Calculated properties

DFT (PBE) run on Al2InGaO6 (P-3m1), biaxial ε_∥ = +1.6%, (0001) plane finished: volume = 10.8 Å³/atom
HSE06@PBE run on MgZn2O3 (P6_3mc), uniaxial strain ε = +2.4% along [1-100] finished: theoretical band gap = 3.13 eV [lab value: MgZn2O3 (alloy, P63mc): band gap 3.99 eV (film, optical transmission)]
Buckingham (force field) run on TiO2 (P3_221) finished: energy relative to the P6222 structure = 0.00 meV/atom
r2SCAN meta-GGA run on rock-salt InSb (Fm-3m), +1% uniaxial strain along [111] finished: energy relative to the unstrained cell = 0.061 meV/atom, uniaxial stress, positive in tension = 0.166 GPa
HSE06 hybrid DFT run on Li5SbO5 (C2/m) finished: theoretical smallest direct gap = 5.105 eV
DFT (PBEsol) run on Au5Ag6In3 (P3m1), biaxial ε_∥ = -2.25%, (0001) plane (remark: doubtful) finished: density of states within about 0.4 eV of the Fermi level = 0.267 states/eV per atom, energy relative to the unstrained cell = 8.926 meV/atom
DFT (PBEsol) run on GaAlCO (P3m1) finished: lowest optical phonon at the zone centre (negative if imaginary) = 154.4 cm⁻¹
r2SCAN meta-GGA run on In4PAs3 (P-43m), +1.6% uniaxial strain along [111], other dimensions held finished: lowest optical phonon at the zone centre (negative if imaginary) = 57.34 cm⁻¹